DFT results

1. V2NbMoO8 (Cmmm), -0.8% uniaxial strain along [001]: PET-OMat-S (machine-learned potential) (remark: doubtful: it relaxed to a cell whose proportions differ from the given one's by over 8%) atomic volume 11.3 Å3/atom
2. Cd5HgTe6 (P3m1): Stillinger-Weber (force field) atomic volume 33.9 Å3/atom
3. Ag2NiSn (P4/nmm), +1% biaxial strain in the (110) plane: PET-MAD-S 1.6 (machine-learned potential) atomic volume 16.7 Å3/atom
4. C (Fd-3m), at 6 GPa: Tersoff (force field) atomic volume 5.6 Å3/atom; vs measured: C (Fd-3m) at ambient pressure: volume = 5.67 Å³/atom (diffraction)
5. ScInN2 (P4/mmm), +1% uniaxial strain along [110]: LAK atomic volume 12.4 Å3/atom
6. Mn3FeCr8O16 (Cm): PBE+U atomic volume 11.3 Å3/atom
7. TeMoS6 (P4/mmm): PBE atomic volume 29.9 Å3/atom
8. Ge2Sn (P3m1), -1.5% biaxial strain in the (0001) plane: GFN1-xTB (tight binding) atomic volume 26.4 Å3/atom
9. Ru (Fm-3m): r2SCAN atomic volume 13.6 Å3/atom; vs measured: Ru (P63/mmc): volume = 13.55 Å³/atom (diffraction)
10. AlN: PW91 atomic volume 10.6 Å3/atom; vs measured: volume = 10.43 Å³/atom (diffraction)
11. WSeTe (R3m): rev-vdW-DF2 atomic volume 23.6 Å3/atom
12. CdIn2Se2Te2 (C2), -3% uniaxial strain along [100]: PBE atomic volume 33.1 Å3/atom